crystal; symmetry; case; theory; atomic volume [A^3/atom]; expt.
γ-trititanium pentoxide; #15; ε_[100] = -3.6%, uniaxial; r²SCAN; 10; unstrained Ti3O5 (C2/c): volume = 10.68 Å³/atom (300 K, diffraction)